Computed values

1. CeCu2Ge2 [I4/mmm], (100) surface, 8.2 Å film: GGA-PBEsol surface energy σ 1.6 J/m^2
2. ordered Cd$_{0.25}$Mg$_{0.75}$S$_{0.75}$Se$_{0.25}$ [R3m]: r2SCAN+rVV10 average volume per atom 24 Å³/atom
3. Ag$_{2}$Mg [Immm], (001) face, d$_{slab}$ = 17.7 Å: PBE+SOC (remark: doubtful: it includes the strain energy of another functional's geometry) surface energy σ 1.1 J/m^2
4. ordered GeS$_{0.5}$Se$_{0.5}$ [Pmc2$_{1}$], freestanding sheet, 1L: rVV10 computed E$_{g}$ 1.4 eV [observed: bulk GeS0.5Se0.5 (alloy, Pnma): band gap 1.38 eV (polarised absorption and photoreflectance)]
5. GaS [P6$_{3}$mc], freestanding sheet, 3L: PBE+D3(BJ) electron affinity χ 3.9 eV
6. matlockite-type SrFBr [P4/nmm], (100) surface, 4.2 Å film: rVV10 VBM depth below vacuum 7.1 eV
7. tetragonal LaC2 [I4/mmm], (001) surface, 13.1 Å film: r2SCAN+D3(BJ) average DOS within approximately ±0.2 eV of the Fermi level 0.316 states/eV per atom
8. B1 HfN, $\mathrm{N_{i}}^{0}$, in the nitrogen-rich limit, using a cell of 32 atoms: optB86b-vdW (remark: doubtful: it includes the strain energy of another functional's geometry) energy of formation 2.3 eV
9. ordered HfSn$_{0.5}$Ge$_{0.5}$O$_{4}$ [Immm]: TPSS (remark: doubtful: it includes the strain energy of another functional's geometry) E$_{f}$ -2.6 eV/atom
10. GaAl2 [P-3m1], Ge substituting for Ga, 1 in 9: GGA-PBEsol (remark: doubtful) energy of substitution 0.1 eV
11. monoclinic CoGe [C2/m], (100) surface, 17.0 Å film: PET-OMat-S (machine-learned potential) surface energy σ 1.7 J/m^2
12. pyrite-type PtSb$_{2}$ [Pa$\bar{3}$], (001) face, d$_{slab}$ = 9.7 Å: GGA-PBEsol mean nearest-neighbour (NN) spacing 2.615 angstrom, z$_{max}$ − z$_{min}$ of the slab's atomic positions 7.893 angstrom, shortest interatomic distance d$_{min}$ 2.603 angstrom
13. rocksalt YSe, (001) face, d$_{slab}$ = 14.2 Å: GGA-PBEsol work function Φ 2.8 eV
14. HfO$_{2}$ [P4$_{2}$/nmc]: GGA-PBE average volume per atom 11 Å³/atom [observed: HfO2 (P21/c): volume 11.53 Å³/atom (diffraction)]
15. Al$_{2}$GaCo$_{2}$ [P3m1], $\mathrm{Cu_{Al}}$ (6-fold site), sublattice concentration 1/12: DFT-LDA average DOS within approximately ±0.4 eV of the Fermi level 0.750 states/eV per atom
16. beta-Sn [I4$_{1}$/amd], (101) face, d$_{slab}$ = 22.7 Å: GGA-PBEsol work function Φ 4.1 eV [observed: Sn (I41/amd): work function 4.38 eV (clean surface in vacuum)]